Computed values

Ba2ScMoO6 [Fm-3m] by vdW-DF-cx → density of states within about 0.2 eV of the Fermi level 0.293 states/eV per atom
Sn2CoPd2Au [P3m1] by PET-OMat-S (machine-learned potential) → lowest optical phonon at the zone centre (negative if imaginary) 61.94 cm⁻¹
Ru3PdCo4 [P-6m2] by rSCAN (remark: not the ground state) → density of states within about 0.2 eV of the Fermi level 0.892 states/eV per atom, spin polarisation near the Fermi level 10.90 %, largest spin moment on one atom 1.864 μB
ZnSrO2 [R-3m] by rigid-ion Morse (force field) (remark: doubtful: it relaxed to a cell whose proportions differ from the given one's by over 8%) → lowest optical phonon at the zone centre (negative if imaginary) -81.84 cm⁻¹
Hg2CdSSe2 [Imm2] by r²SCAN → density 6.902 g/cm³, mean distance to the nearest neighbour 2.600 Å, lattice constant a 4.307 Å, lattice constant b 12.92 Å, lattice constant c 6.084 Å, mean distance from the Hg site to its 4 nearest neighbours 2.650 Å
ZnSc2GdN [P4/mmm], pressure: 7.5 GPa by GGA-PBEsol → density of states within about 0.2 eV of the Fermi level 0.739 states/eV per atom, spin polarisation near the Fermi level -21.82 %, largest spin moment on one atom 6.918 μB
C4H3N3 [Pc] by rVV10 → volume 10 Å³ per atom; vs experiment: volume = 10.74 Å³/atom (158 K, diffraction)
Ru7ScZr [Cm] by SevenNet-l3i5 (machine-learned potential) → shear modulus (Hill average) 34.19 GPa, Young's modulus (Hill average) 96.80 GPa, Poisson's ratio (Hill average) 0.415, longitudinal speed of sound in a polycrystal 4.931 km/s, transverse speed of sound in a polycrystal 1.874 km/s, elastic Debye temperature 251.3 K
GaIn2N3 [Immm] by r²SCAN → calculated smallest direct gap 0.965 eV
AgPt [R-3m], pressure: 5 GPa by vdW-DF-cx → density of states within about 0.2 eV of the Fermi level 0.692 states/eV per atom, mean Fermi velocity 5.232 10⁵ m/s
Ba2InSbO6 [P4/mmm] by r²SCAN (remark: doubtful) → hole mass (harmonic mean over directions) 0.632 m_e
Ta2MnPd9 [I4/mmm], +1.2% uniaxial strain along [100] by GGA-PBEsol (remark: not the ground state) → volume 15 Å³ per atom
TaO2 [P-3m1] by r2SCAN+D3(BJ) → density 9.463 g/cm³, mean distance to the nearest neighbour 2.066 Å, lattice constant a 3.028 Å, lattice constant c 4.706 Å, mean distance from the O site to its 3 nearest neighbours 2.066 Å; vs experiment: TaO2 (phase not stated): density = 10 g/cm³ (tetragonal)
PAt3 [R-3], +0.75% (0001) biaxial strain by HSE06+D3(BJ) (remark: doubtful) → electron effective mass 0.36 electron masses
LaGd2SnO [P4/mmm] by HSE (remark: not the ground state) → magnetic moment 3.2 μB per atom
Sn2HfTe6 [C2/m] by r2SCAN+D3(BJ) → formation energy -0.4 eV per atom
NiTbC2 [Amm2] by MS-B86bl → magnetic moment 1.5 μB per atom
Ti2ReSe2Te4 [P3m1] by HSE12s → calculated band gap 0.0 eV
C6H16O4P2 [P-1], at 2 GPa by HSE06+BSE → binding energy of the lowest direct exciton 0.806 eV, energy of the lowest bright exciton 4.545 eV, refractive index at 589 nm with excitons 1.867
ilmenite-type VCuO3 [R-3] by r²SCAN → lattice constant a 4.935 Å, lattice constant c 14.06 Å, density 5.458 g/cm³, mean distance to the nearest neighbour 1.830 Å, shortest distance from O to its first shell of neighbours 1.781 Å, longest distance from O to its first shell of neighbours 2.236 Å
Rh2CaO6 [P-31m] by SevenNet-0 (machine-learned potential) → shear modulus (Hill average) 26.07 GPa, Young's modulus (Hill average) 70.89 GPa, elastic constant C11 150.4 GPa, elastic constant C12 102.2 GPa, elastic constant C13 62.28 GPa, elastic constant C33 79.04 GPa
Pt5Co [C2/m], pressure: 16 GPa by HSE → calculated band gap 0.0 eV
BiInZr4 [Cmmm] by r²SCAN → lattice constant a 5.306 Å, lattice constant b 9.852 Å, lattice constant c 5.292 Å, density 8.267 g/cm³, mean distance to the nearest neighbour 3.098 Å, shortest distance from Zr to its first shell of neighbours 3.093 Å
ZnCu2CrN [P4/mmm], -4.5% (001) biaxial strain by GGA-PBEsol → magnetic moment 0.2 μB per atom